TaNbN [P3m1] (uniaxial strain ∥ [0001]: -0.5%) was studied in DFT-PBEsol, where its unit cell dimension a equals 3.102 angstrom, its cell parameter along the c axis equals 4.786 angstrom, its density ρ equals 11.98 g/cm^3, its average nearest-neighbor distance equals 2.151 angstrom, its min. N–1NN distance equals 2.148 angstrom and its first-shell N bond distance (max.) equals 2.159 angstrom.

Within DFT (LDA), WAs2O7 [P21/c] (+1.6% biaxial strain in the (010) plane) is found to have a unit cell dimension a of 7.259 angstrom, a b-axis lattice constant of 7.236 angstrom, a cell parameter along the c axis of 10.59 angstrom, a density ρ of 5.364 g/cm^3, an average nearest-neighbor distance of 1.741 angstrom and a min. As–1NN distance of 1.703 angstrom.

In the lab, SiC (F-43m) shows a = 4.349 Å (β (cubic)) and a density of 3.2 g/cm³ (β, powder). 3C-SiC [F-43m] was studied in DFT-PBE, where its unit cell dimension a equals 4.389 angstrom, its density ρ equals 3.151 g/cm^3 and its average nearest-neighbor distance equals 1.900 angstrom.

BaScIr6Si4 [P6/mmm] (at 12 GPa) was studied in DFT-PBEsol, where its unit cell dimension a equals 5.470 angstrom, its cell parameter along the c axis equals 7.221 angstrom, its density ρ equals 12.85 g/cm^3, its average nearest-neighbor distance equals 2.507 angstrom, its min. Sc–1NN distance equals 3.158 angstrom and its first-shell Sc bond distance (max.) equals 3.611 angstrom.

As measured, BaVSe3 (P63/mmc) has a = 6.999, c = 5.862 Å (diffraction). BaVSe3 [P63/mmc] (no spin) was studied in DFT-PBEsol, where its unit cell dimension a equals 6.928 angstrom, its cell parameter along the c axis equals 5.661 angstrom, its density ρ equals 6.002 g/cm^3 and its average nearest-neighbor distance equals 2.678 angstrom.

Within PBE+U, Zn₂V₂Nb₂O₉ [P-3c1] is found to have a unit cell dimension a of 5.319 angstrom and a cell parameter along the c axis of 14.50 angstrom.

ScTaO₄ [P2₁/c] (ε_biax = -3.6% in the (001) plane) was studied in DFT-PBE, where its unit cell dimension a equals 7.183 angstrom, its b-axis lattice constant equals 5.007 angstrom, its cell parameter along the c axis equals 7.814 angstrom, its density ρ equals 6.925 g/cm^3, its average nearest-neighbor distance equals 1.938 angstrom and its min. Sc–1NN distance equals 2.012 angstrom.

In₃AuSn [Cm] was studied in DFT-PBEsol, where its unit cell dimension a equals 22.10 angstrom, its b-axis lattice constant equals 3.498 angstrom, its cell parameter along the c axis equals 3.138 angstrom, its density ρ equals 9.129 g/cm^3, its average nearest-neighbor distance equals 3.005 angstrom and its conventional unit-cell parameter β equals 98.10 deg.

TaNbW₂S₈ [Pmm2] was studied in PBE+D3(BJ), where its unit cell dimension a equals 3.231 angstrom, its b-axis lattice constant equals 11.96 angstrom, its cell parameter along the c axis equals 5.608 angstrom, its density ρ equals 6.881 g/cm^3, its average nearest-neighbor distance equals 2.420 angstrom and its min. Nb–1NN distance equals 2.442 angstrom.

Co3PdGeSi3 [R3] (-1.2% uniaxial strain along [0001]) was studied in DFT-PBE, where its unit cell dimension a equals 6.474 angstrom, its cell parameter along the c axis equals 7.991 angstrom, its density ρ equals 7.558 g/cm^3, its average nearest-neighbor distance equals 2.361 angstrom, its min. Si–1NN distance equals 2.342 angstrom and its first-shell Si bond distance (max.) equals 2.985 angstrom.

Within DFT (r2SCAN), KBiRu₂O₆ [Imm2] (uniaxial strain ∥ [001]: -3%) is found to have a unit cell dimension a of 5.650 angstrom, a b-axis lattice constant of 7.794 angstrom, a cell parameter along the c axis of 5.464 angstrom, a density ρ of 7.539 g/cm^3, an average nearest-neighbor distance of 2.068 angstrom and a min. K–1NN distance of 2.464 angstrom.

When MoP (P-6m2) is measured, a = 3.23 Å (hP2) and the density is 7.34 g/cm³. Within DFT-PBE, WC-type MoP is found to have a unit cell dimension a of 3.243 angstrom, a cell parameter along the c axis of 3.196 angstrom, a density ρ of 7.240 g/cm^3, an average nearest-neighbor distance of 2.462 angstrom, a min. Mo–1NN distance of 2.462 angstrom and a first-shell Mo bond distance (max.) of 2.462 angstrom.

Within DFT-PBEsol, AgCuAs₂S₂ [Pmc2₁] (uniaxial strain ∥ [100]: +1.6%) is found to have a unit cell dimension a of 3.888 angstrom, a b-axis lattice constant of 5.605 angstrom, a cell parameter along the c axis of 11.47 angstrom, a density ρ of 5.122 g/cm^3, an average nearest-neighbor distance of 2.302 angstrom and a min. Cu–1NN distance of 2.268 angstrom.

ordered Hf₀.₇₅Zr₀.₂₅O₂ [Pmm2] (uniaxial strain ∥ [001]: +0.5%) was studied in DFT (LDA), where its unit cell dimension a equals 3.534 angstrom, its b-axis lattice constant equals 7.067 angstrom, its cell parameter along the c axis equals 5.110 angstrom, its density ρ equals 9.818 g/cm^3, its average nearest-neighbor distance equals 2.053 angstrom and its min. Zr–1NN distance equals 2.066 angstrom.

Within DFT-PBEsol, Zr₃Mn₈Si [P3m1] (uniaxial strain ∥ [0001]: +1.2%) is found to have a unit cell dimension a of 4.758 angstrom, a cell parameter along the c axis of 8.025 angstrom, a density ρ of 7.824 g/cm^3, an average nearest-neighbor distance of 2.475 angstrom, a min. Zr–1NN distance of 2.750 angstrom and a first-shell Zr bond distance (max.) of 3.038 angstrom.

ReSSe [P6₃mc] (at 3 gigapascals) was studied in PBE+D3(BJ), where its unit cell dimension a equals 3.090 angstrom, its cell parameter along the c axis equals 12.29 angstrom, its density ρ equals 9.713 g/cm^3, its average nearest-neighbor distance equals 2.430 angstrom, its min. Se–1NN distance equals 2.566 angstrom and its first-shell Se bond distance (max.) equals 2.566 angstrom.

MgCo₂Zn₇O₁₀ [P3m1] was studied in PBE+U, where its unit cell dimension a equals 3.289 angstrom and its cell parameter along the c axis equals 26.40 angstrom.

TaHfSe₄ [P2/m] was studied in PBE+D3(BJ), where its unit cell dimension a equals 6.078 angstrom, its b-axis lattice constant equals 3.561 angstrom, its cell parameter along the c axis equals 6.193 angstrom, its density ρ equals 8.366 g/cm^3, its average nearest-neighbor distance equals 2.613 angstrom and its conventional unit-cell parameter β equals 90.10 deg.

Within DFT-PBE, CsLaAl₂Ge₂ [Pmm2] (ε_biax = +2.4% in the (001) plane) is found to have a unit cell dimension a of 4.458 angstrom, a b-axis lattice constant of 5.141 angstrom, a cell parameter along the c axis of 7.579 angstrom, a density ρ of 4.503 g/cm^3, an average nearest-neighbor distance of 2.836 angstrom and a min. Al–1NN distance of 2.440 angstrom.

In the lab, YAlGe (Cmcm) shows a = 4.05, b = 10.44, c = 5.765 Å (diffraction, on the paper's own axes). Within DFT-PBE, YAlGe [Cmcm] is found to have a unit cell dimension a of 4.070 angstrom, a b-axis lattice constant of 10.46 angstrom, a cell parameter along the c axis of 5.782 angstrom, a density ρ of 5.086 g/cm^3 and an average nearest-neighbor distance of 2.805 angstrom.

As measured, Lu (P63/mmc) has a = 3.5, c = 5.55 Å (cph) and a density of 9.835 g/cm³ (hcp, 298 K). Within DFT-PBEsol, Lu [P63/mmc] is found to have a unit cell dimension a of 3.449 angstrom, a cell parameter along the c axis of 5.358 angstrom, a density ρ of 10.53 g/cm^3 and an average nearest-neighbor distance of 3.338 angstrom.

When unstrained InN (cubic, F-43m) is measured, the density is 6.97 g/cm³ (X-ray). When unstrained InN (zincblende, F-43m) is measured, a = 4.97 Å. Within DFT-PBE, cubic InN (uniaxial strain ∥ [111]: -2%) is found to have a unit cell dimension a of 5.022 angstrom, a density ρ of 6.759 g/cm^3, an average nearest-neighbor distance of 2.166 angstrom, a min. In–1NN distance of 2.166 angstrom, a first-shell In bond distance (max.) of 2.178 angstrom and a mean transverse strain ε_trans of 0.494 %.

Measurements on Cs2AgSbBr6 (Fm-3m) find a = 11.158 Å (single crystal, single-crystal X-ray diffraction). cubic Cs₂AgSbBr₆ was studied in DFT (r2SCAN), where its unit cell dimension a equals 11.23 angstrom, its density ρ equals 4.570 g/cm^3, its average nearest-neighbor distance equals 3.037 angstrom, its min. Ag–1NN distance equals 2.814 angstrom and its first-shell Ag bond distance (max.) equals 2.814 angstrom.

Within DFT-PBEsol, TaWAl₆ [P4/mmm] is found to have a unit cell dimension a of 3.821 angstrom, a cell parameter along the c axis of 8.356 angstrom, a density ρ of 7.170 g/cm^3 and an average nearest-neighbor distance of 2.702 angstrom.

Within DFT-PBEsol, SnSSe [R3m] is found to have a unit cell dimension a of 7.499 angstrom, a cell parameter along the c axis of 18.32 angstrom, a density ρ of 5.131 g/cm^3, an average nearest-neighbor distance of 2.622 angstrom, a min. Sn–1NN distance of 2.576 angstrom and a first-shell Sn bond distance (max.) of 2.711 angstrom.

In experiments on unstrained Fe2O3 (R-3c), a = 5.033, c = 13.735 Å (powder, Powder XRD). In experiments on unstrained Fe2O3 (hematite, R-3c), the density is 5.1 g/cm³ (natural mineral). Within DFT-PBE, Fe₂O₃ [R-3c] (uniaxial strain ∥ [1-100]: +0.5%) is found to have a unit cell dimension a of 4.784 angstrom, a cell parameter along the c axis of 13.31 angstrom, a density ρ of 6.063 g/cm^3, an average nearest-neighbor distance of 1.892 angstrom, a min. Fe–1NN distance of 1.890 angstrom and a first-shell Fe bond distance (max.) of 1.964 angstrom.

ordered InP₀.₅As₀.₅ [P-4m2] was studied in DFT-PBE, where its unit cell dimension a equals 4.288 angstrom, its cell parameter along the c axis equals 6.066 angstrom, its density ρ equals 4.996 g/cm^3 and its average nearest-neighbor distance equals 2.612 angstrom.

Within PBE+U, MnNiAlO₄ [Imma] is found to have a unit cell dimension a of 5.770 angstrom, a b-axis lattice constant of 5.969 angstrom and a cell parameter along the c axis of 8.440 angstrom.

As measured, unstrained MgTe (wurtzite, P63mc) has a = 4.53, c = 7.35 Å and a density of 3.86 g/cm³ (calculated density). Within DFT-PBEsol, wurtzite MgTe [P63mc] (-3% biaxial strain in the (0001) plane) is found to have a unit cell dimension a of 4.425 angstrom, a cell parameter along the c axis of 7.617 angstrom, a density ρ of 3.905 g/cm^3, an average nearest-neighbor distance of 2.754 angstrom, a min. Mg–1NN distance of 2.754 angstrom and a first-shell Mg bond distance (max.) of 2.781 angstrom.

Ge₄S₂SeTe [Pm] (ε_biax = -1% in the (001) plane) was studied in rev-vdW-DF2, where its unit cell dimension a equals 4.406 angstrom, its b-axis lattice constant equals 3.827 angstrom, its cell parameter along the c axis equals 11.00 angstrom, its density ρ equals 5.025 g/cm^3, its average nearest-neighbor distance equals 2.502 angstrom and its min. Ge–1NN distance equals 2.412 angstrom.

Within DFT (r2SCAN), Cd2Bi2S4IBr [Cm] (+1.2% biaxial strain in the (001) plane) is found to have a unit cell dimension a of 13.42 angstrom, a b-axis lattice constant of 4.120 angstrom, a cell parameter along the c axis of 9.711 angstrom, a density ρ of 6.058 g/cm^3, an average nearest-neighbor distance of 2.657 angstrom and a min. Cd–1NN distance of 2.591 angstrom.

In experiments on CoFe (Pm-3m), a = 2.86 Å (wairauite) and the density is 8.2 g/cm³ (wairauite). Within DFT-PBEsol, B2 CoFe [Pm-3m] is found to have a unit cell dimension a of 2.799 angstrom, a density ρ of 8.692 g/cm^3 and an average nearest-neighbor distance of 2.424 angstrom.